First-principles data

compound, symmetry, case, method, remark, result, experiment
cubic BaSnO3, Pm-3m, -, PBEsol, -, lattice parameter a 4.125 Å; ρ 7.194 g cm⁻³; mean nearest-neighbor separation 2.233 Å; Ba–neighbour distance averaged over the 12 closest atoms 2.917 Å, "a = 4.117 Å (cubic), density 7.238 g/cm³"
Ir3PtCoNi, Pm, 1 + 1 superlattice, vdW-DF-cx, -, DOS within ~0.4 eV of EF 1.289 states/eV per atom; spin polarisation in the vicinity of the Fermi level -21.87 %; highest spin magnetic moment among all atomic sites 1.869 Bohr magnetons, -
CoPd3, P63/mmc, -, PBEsol, -, DOS within ~0.4 eV of EF 1.381 states/eV per atom; spin polarisation in the vicinity of the Fermi level -61.79 %; highest spin magnetic moment among all atomic sites 2.121 Bohr magnetons, "CoPd3 (alloy, Fm-3m): ordered moment 2 μB (for Co, neutron diffuse scattering)"
NiZnGa, P42/mmc, -, WC, -, DOS within ~0.4 eV of EF 0.378 states/eV per atom, -
MoWPt4, Pmmn, "superlattice, 2/2 stacking", PBEsol, -, volume per atom 15 Å³ per atom, -
Ni2Pd2GeSi, P4/mmm, "superlattice, 2/2 stacking", r²SCAN, -, formation energy -0.4 eV atom⁻¹, -
RbAgCdSe2, I-4m2, -, mBJ, doubtful, directionally averaged hole effective mass (harmonic mean) 1.643 m_0, -
Cr2Fe4CoRu, P-4m2, "superlattice, 1/1 stacking", PBEsol, "doubtful: the cells may be in different spin or electronic states, so their differences needn't come from the stated change", magnetic moment per atom 0.2 μB/atom, -
Cu2GeSSe2, Cmc21, -, N12, -, volume per atom 20 Å³ per atom, -
Zn4TeSSe2, P2221, 2 + 2 superlattice, revM06, -, calculated Eg 3.5 eV, -
RuWO4, P-421m, "superlattice, 2/2 stacking", PBEsol+DMFT, -, max. long-lived d moment (PM state) 0.000 Bohr magnetons; largest instantaneous d-shell magnetic moment 1.242 Bohr magnetons, -
TiMnCoGa, F-43m, -, optB88-vdW, doubtful: it includes the strain energy of another functional's geometry, formation energy -0.4 eV atom⁻¹, -
ZnSe, P42/mnm, -, HSE06, -, electron band mass 0.14 m_0, "ZnSe (F-43m): electron mass 0.16 m_e (298 K, density-of-states)"
MnS2, P-3m1, -, PBEsol+DMFT, -, max. long-lived d moment (PM state) 2.908 Bohr magnetons; largest instantaneous d-shell magnetic moment 3.181 Bohr magnetons, -
NbCuNi, Imma, "superlattice, 1/1 stacking", LDA, doubtful: it includes the strain energy of another functional's geometry, formation energy 0.0 eV atom⁻¹, -
AlSbGa2Se4Te2, R3m, "superlattice, 1/1 stacking", B3LYP, -, calculated Eg 0.8 eV, -